PBEsol run on CePt4In (F-43m), +2% biaxial strain in the (001) plane finished: electronic DOS in a window of about ±0.2 eV centered on the Fermi energy = 0.827 states/eV per atom, elastic strain energy = 10.20 meV per atom, mean in-plane stress σ_∥ (positive = tensile) = 4.296 GPa
MACE-MPA-0 (machine-learned potential) run on InGa6N4As3 (R3m) finished: volume = 17.1 Å3/atom
r2SCAN run on MnFeHfSn₂ (I4̄m2, tetragonal) finished: bulk modulus B_0 = 102 GPa
PBEsol run on VHg (Pm3̄m, cubic) (remark: not the ground state) finished: volume = 17.2 Å3/atom
HSE06 run on GaAl₄N₂P₃ (I4̄m2, tetragonal), +0.5% [001] uniaxial strain finished: volume = 15.7 Å3/atom
PET-OMat-S (machine-learned potential) run on Mo₃AlC₂ (P6₃/mmc, hexagonal) finished: volume = 12.4 Å3/atom
r2SCAN+SOC run on Ti₆In₂N (P3̄m1, trigonal), pressurized to 3 GPa finished: electronic DOS in a window of about ±0.2 eV centered on the Fermi energy = 1.053 states/eV per atom
r2SCAN run on Sr₂Ca₂Mg₂P₂BiSb (Cm, monoclinic) finished: average electron effective mass = 0.34 mₑ
OFR2 run on In₅N₃As₂ (I4/mmm, tetragonal), pressurized to 12 GPa finished: electronic DOS in a window of about ±0.2 eV centered on the Fermi energy = 0.263 states/eV per atom
PBEsol run on MnFe₂Al₄ (R3̄m, rhombohedral), pressurized to 5 GPa (remark: doubtful) finished: dilatation ΔV/V = -3.391 %
HSE06 run on NpB2 (P6/mmm) finished: volume = 12.0 Å3/atom; vs experiment: volume = 11.49 Å³/atom (diffraction)
HSE06+D3 run on CHF₃ (P6₃, hexagonal), pressurized to 3 GPa (remark: doubtful) finished: reciprocal of the direction-averaged inverse hole effective mass = 7.468 mₑ
LDA run on MnCo₇ (Fm3̄m, cubic) finished: electronic DOS in a window of about ±0.2 eV centered on the Fermi energy = 1.592 states/eV per atom, spin polarization near E_F = -6.12 %, largest local spin magnetic moment μ_spin = 1.621 μB
LDA run on C₄H₆I₂N₂Zn (Cmcm, orthorhombic), pressurized to 8 GPa finished: volume = 11.7 Å3/atom; vs experiment: C4H6I2N2Zn (Cmcm) at ambient pressure: volume = 17.37 Å³/atom (220 K, diffraction)
LDA run on C₂Cl₄N₃P (Cmcm, orthorhombic), pressurized to 0.5 GPa finished: volume = 17.2 Å3/atom
rSCAN run on C₂H₄FNS (P1̄, triclinic), pressurized to 3 GPa (remark: doubtful: the k-points may have missed a band edge, or a crossing of bands) finished: calculated smallest valence-to-conduction band gap at the same k-point = 3.225 eV
HISS run on Fe₇Ni₂ (P3̄m1, trigonal), ε_biax = +2.4% in the (0001) plane finished: calculated energy gap = 0.00 eV
HSE06 run on MoAsF₆ (R3̄, rhombohedral) finished: calculated energy gap = 3.49 eV
optB88-vdW run on Ti4IrNi3 (R-3m) finished: electronic DOS in a window of about ±0.2 eV centered on the Fermi energy = 1.271 states/eV per atom
PBEsol run on Si₆CSn₄Ge (P1, triclinic), pressurized to 2 GPa finished: electronic DOS in a window of about ±0.4 eV centered on the Fermi energy = 0.110 states/eV per atom
M06 run on bismuthinite (bismuth sulfide), -2% [001] uniaxial strain finished: calculated energy gap = 2.78 eV; vs experiment: unstrained Bi2S3 (Pnma): band gap = 1.27 eV
HSE06 run on Fe6AlGaSi4 (P6/mmm) finished: electronic DOS in a window of about ±0.4 eV centered on the Fermi energy = 0.243 states/eV per atom, spin polarization near E_F = -24.26 %, largest local spin magnetic moment μ_spin = 2.502 μB
PET-OMAD-S (machine-learned potential) run on Hf₅Pd (Cmmm, orthorhombic) finished: volume = 20.2 Å3/atom
PBEsol run on CaCdPH (R3̄m, rhombohedral), at the lattice parameters of CaZnPH (remark: doubtful: the gap is so narrow that the bands may be inverted) finished: average electron effective mass = 0.51 mₑ